Bi4N3F3 (space group C2/m) | WC (remark: doubtful) | N(E) within ~0.2 eV of EF: 0.025 states/eV per atom
Pb3ZrHf2O9 (space group Pm) | DFT-PBE | reciprocal of the direction-averaged inverse hole effective mass: 0.636 mₑ
NaCaIn3P4 (space group P-43m) | DFT-PBE | c44: 18.31 GPa | ν (Hill average): 0.326 | longitudinal sound speed in the polycrystalline material: 4.468 km s⁻¹ | aggregate shear-wave velocity VS: 2.269 km s⁻¹ | θD^el: 252.6 K
PdCrO2 (space group C2/m), -1.5% uniaxial strain along [010] | MACE-MPA-0 (machine-learned potential) | ΔE vs. the undeformed cell: 1.451 meV per atom | uniaxial stress (+ tensile, − compressive): -2.614 GPa
Ba2NBr (space group R-3m) | CHGNet 0.3.0 (machine-learned potential) | V/N: 30.3 Å³ per atom
In2GeSiO7 (space group Cm), +2.4% biaxial strain in the (001) plane | PBE+D3 | average electron effective mass: 0.28 mₑ
RbPb2PBr2 (space group P-6m2) | DFT-r2SCAN | V/N: 32.6 Å³ per atom
Hf4CN3 (space group Cmmm) | DFT-PBEsol | V/N: 11.5 Å³ per atom
Ga3Al3As5Sb (space group Cm) | HSE06@PBE | calculated energy band gap: 1.27 eV
SiC (space group P3m1) | DFT-r2SCAN | calculated energy band gap: 2.12 eV; vs lab value: SiC (6H, P63mc): band gap 2.9 eV (300 K, indirect)
Pb3H5Br (space group Cmc21), at 4.5 GPa | DFT-PBEsol | N(E) within ~0.4 eV of EF: 0.103 states/eV per atom
alpha-vanadium(V) oxide, +1.5% biaxial strain in the (100) plane | DFT (LDA) (remark: doubtful: it relaxed to a cell whose proportions differ from the given one's by over 8%) | V/N: 11.8 Å³ per atom; vs lab value: unstrained V2O5 (Pmmn): volume 12.65 Å³/atom (diffraction)
wurtzite gallium arsenide, at 1 GPa | GFN1-xTB (tight binding) | V/N: 23.6 Å³ per atom; vs lab value: GaAs (F-43m) at ambient pressure: volume 22.59 Å³/atom (diffraction)
La2In (space group P63/mmc) | LAK | N(E) within ~0.2 eV of EF: 1.221 states/eV per atom
Fe5Pd2PtNi2 (space group P4mm) | DFT (LDA) | N(E) within ~0.2 eV of EF: 0.807 states/eV per atom | DOS spin polarization near EF: -59.34 % | maximum site-projected spin moment: 2.869 μ_B
SnWMoSe6 (space group P3m1) | DFT (LDA) (remark: doubtful: it includes the strain energy of another functional's geometry) | heat of formation: -0.27 eV atom⁻¹
Cd2SeTe (space group P3m1), -1.6% biaxial strain in the (0001) plane | PET-OMat-S (machine-learned potential) (remark: without LO-TO splitting) | ω_max(Γ): 165 1/cm
TaRhCo2 (space group P4/mmm) | SevenNet-0 (machine-learned potential) | compression modulus: 223 GPa
ordered In0.5Ga0.5N (space group Pmc21), -1.5% uniaxial strain along [010] | HSE06@PBE | calculated energy band gap: 1.64 eV; vs lab value: In0.5Ga0.5N (alloy, wurtzite, P63mc): band gap 1.75 eV (film, 295 K, optical absorption)
Pb2HfTiO6 (space group P4/mmm) | DFT-PBEsol | calculated energy band gap: 2.20 eV
WSn2 (space group P6422) | SevenNet-0 (machine-learned potential) | heat of formation: 0.65 eV atom⁻¹
ordered AlAs0.4Sb0.6 (space group I-4m2), +1% biaxial strain in the (001) plane | PBE+D3(BJ) | wavenumber of the lowest-lying optical phonon at the Brillouin zone centre (negative if imaginary): 55.06 1/cm
ordered In0.5Ga0.5P (space group Pmc21), Pm order with 67% unlike pairs | DFT-r2SCAN (remark: doubtful: it includes the strain energy of another functional's geometry) | relative energy E_rel (reference: P3m1 ordering): -20.55 meV per atom
ordered W0.5Mo0.5O3 (space group Pmm2), -0.75% uniaxial strain along [001] | DFT (LDA) (remark: doubtful: the gap is so narrow that the bands may be crossed or inverted) | calculated energy band gap: 0.02 eV
Mn3Co2Ni (space group P4/mmm), +1.6% biaxial strain in the (001) plane | DFT-PBEsol | calculated energy band gap: 0.00 eV
Li2PbTiO4 (space group I-4m2), at 4 GPa | LDA+U (remark: doubtful) | average electron effective mass: 0.88 mₑ
PbSnBi2 (space group P3m1), +1.5% biaxial strain in the (0001) plane, other dimensions held | PW91 | N(E) within ~0.2 eV of EF: 0.285 states/eV per atom
rock-salt SrTe (space group Fm-3m) | MACE-MPA-0 (machine-learned potential) (remark: without LO-TO splitting) | ω_max(Γ): 110 1/cm
SnSi2O6 (space group C222) | rev-vdW-DF2 | calculated direct gap Eg,dir: 3.304 eV
ordered Nb0.5Ta0.5C (space group P4/mmm) | DFT-PBEsol (remark: without LO-TO splitting) | ω_max(Γ): 611 1/cm
Al3B5N8 (space group Cm), +2% uniaxial strain along [100], other dimensions held | PBEsol+D3(BJ) (remark: doubtful) | reciprocal of the direction-averaged inverse hole effective mass: 0.770 mₑ
HfTiSe2Te2, sheet, +1.5% uniaxial strain along a shortest lattice vector | DFT-PBE (remark: doubtful) | N(E) within ~0.2 eV of EF: 0.274 states/eV per atom